We ran a learned potential, quasi-harmonic to first order, on a structure that the potential relaxed and DFT didn't on normal spinel Al2MgO4 and found that its mean linear thermal expansivity at room temperature calculated with a machine-learned force field (MLFF) is 5.3 ×10⁻⁶ K⁻¹, its mean linear thermal expansion coefficient from 300 to 1000 K predicted by a machine-learning potential is 7.4 ×10⁻⁶ K⁻¹, its average Grüneisen parameter at room temperature from a machine-learning potential is 1.12, its thermal pressure coefficient αK_T at room temperature (MLIP) is 3.21 MPa/K, its axial thermal expansivity along a at room temperature using a machine-learned force field is 5.3 ×10⁻⁶ K⁻¹ and its αb (300 K, MLIP) is 5.3 ×10⁻⁶ K⁻¹. As measured, it has a linear thermal expansion coefficient of 7.6 10⁻⁶/K (cubic, 298 K) and a Grüneisen parameter of 1.17 (300 K, resonant-sphere elastic moduli with measured thermal expansion).
When LiSiBO4 [I-4] is calculated with r2SCAN+rVV10, the computed energy gap is 7.4 eV.
We ran DFT (r2SCAN) on BaSrMgTeO6 [F-43m] and found that its average volume per atom is 13 Å3/atom.
We ran DFT (r2SCAN) on IrZr2 [I4/mcm] and found that its density is 10.19 g/cm³, its energy above the convex hull of competing phases is 33 meV per atom, its E_coh is 6.90 eV per atom and its Fermi-level density of states is 0.97 per eV per atom.
When KClO2 [Cmcm] is calculated with AFQMC on the volume (with the RPA's size correction and r2SCAN's curve), the AFQMC atomic volume is 17.68 Å3/atom. Measurements on KClO2 (Cmcm) find a volume of 18.07 Å³/atom (293 K, diffraction).
We ran r2SCAN+U on VTiLiO4 [P4_322] and found that its shear modulus μ is 73 GPa and its modulus of elasticity in tension is 185 GPa.
We ran DFT (r2SCAN) on BaNa2SiS4 [I-42m] and found that its shear modulus μ is 15 GPa and its modulus of elasticity in tension is 40 GPa.
When AlGaSb2 [R3m] is calculated with r2SCAN+rVV10, the density is 4.90 g/cm³, the energy above the convex hull of competing phases is 3 meV per atom and the E_coh is 3.31 eV per atom.
When PtTc3 [P6_3/mmc] is calculated with PET-MAD scaled to r2SCAN, in a cluster expansion on structures that the potential relaxed and DFT didn't, the disordering temperature T_dis (DFT-scaled MLIP-CE) is 3270 K, the onset temperature of the fully disordered phase (DFT-scaled ML-potential cluster expansion) is 3350 K, the antisite fraction at 1000 K (MLIP cluster expansion scaled to DFT) is 0.0 % and the ordering energy from an MLIP-based cluster expansion, scaled to DFT is 160 meV per atom.
We ran r2SCAN+rVV10 on InTeSe(100) [P2_1/c] and found that its surface energy per unit area is 0.2 J/m^2.
We ran r2SCAN+rVV10 on Sr2CN2F2(01-11) [P-3m1] and found that its ionization potential (IP) is 4.8 eV.
When double perovskite NbInBa2O6 is calculated with DD-r2SCANH with spin-orbit coupling, the computed energy gap is 6.0 eV.
We ran hybrid DFT (HSE06) on 1T-GeS2 and found that its computed energy gap is 1.4 eV. Experimentally, GeS2 (amorphous, glass) has an optical gap of 3.2 eV (approximate).
We ran diffusion Monte Carlo on cohesion (with LDA's fixed nodes) on BeLiBO3 [P-1] and found that its diffusion Monte Carlo cohesive energy is 5.975 eV per atom.
When cupromolybdite (Mo2Cu3O9) is calculated with r2SCAN+U, the density is 4.50 g/cm³ and the energy above the convex hull of competing phases is 9 meV per atom.
We ran DFT (r2SCAN) on FeCo3Ni3 [R3] and found that its compression modulus is 215 GPa.
When CaC2 [I4/mmm] is calculated with DFT (r2SCAN), the density is 2.23 g/cm³, the energy above the convex hull of competing phases is 94 meV per atom and the E_coh is 5.91 eV per atom. In experiments on it, the density is 2.22 g/cm³ (specific gravity).
When Al3CuAs2Se2 [P-4m2] is calculated with DFT (r2SCAN), the net spin moment is 0.0 μ_B/atom.
When half-Heusler BiCoZr is calculated with r2SCAN+rVV10, the average volume per atom is 20 Å3/atom.
We ran DFT (r2SCAN) on the (010) surface of Y4Al4O11 [P1] and found that its surface energy per unit area is 1.6 J/m^2.
We ran r2SCAN+rVV10 on the (10-1) surface of La2NiGa [P21/m] (no spin) and found that its surface energy per unit area is 0.9 J/m^2.
When PbCl2-type BaBrCl(011) is calculated with r2SCAN+rVV10, the surface energy per unit area is 0.3 J/m^2.
When FeSi-type RuSi is calculated with DFT (r2SCAN), the average volume per atom is 13 Å3/atom.
We ran DFT (r2SCAN) on C40 VSi2 [P6_422] (remark: the magnetic order is undecided) and found that its net spin moment is 0.1 μ_B/atom.
We ran r2SCAN+U on TiFe2O4 [C2/c] and found that its compression modulus is 164 GPa. In experiments on TiFe2O4 (spinel, Fd-3m), the bulk modulus is 121 GPa.
We ran r2SCAN+rVV10 on monoclinic Cu2GeS3 and found that its compression modulus is 86 GPa.
When Cd2Hg2TeSe3 [C2] is calculated with r2SCAN+rVV10, the average volume per atom is 30 Å3/atom.
We ran hybrid DFT (HSE06) on VTaO4 [Cmmm] and found that its computed energy gap is 2.2 eV.
When YPd2Al [Fm-3m] is calculated with DFT (r2SCAN), the formation enthalpy is -0.9 eV per atom.
When ErRbS2 [R-3m] is calculated with GW (G₀W₀@r2SCAN) (remark: 4f levels left out), the computed energy gap is 4.1 eV.
We ran DFT (r2SCAN) on lanarkite-type MoPb2O5 and found that its average volume per atom is 17 Å3/atom. Experiment gives it a volume of 16.98 Å³/atom (diffraction).
We ran r2SCAN+DMFT at 600 K with no U on the anions, paramagnetic on murdochite-type MnNi6O8 [Fm-3m] (double counting: following, bands: r2scan, kelvin: 600) and found that its Eg (DMFT, paramagnetic) is 2.3 eV, its DMFT long-time local moment along one axis in the paramagnetic state, maximum over sites is 2.90 μB and its maximum instantaneous local moment along a single axis (DMFT) is 3.10 μB.